Computed values

With PBE+U, we obtain for the (100) surface of tetragonal SrTiO3 in I4/mcm (5.6 Å film) an ionization potential of 5.10 eV. In the lab, SrTiO3 (cubic perovskite, Pm-3m) shows an ionisation energy of 7.5 eV ((001) face, photoelectron spectroscopy).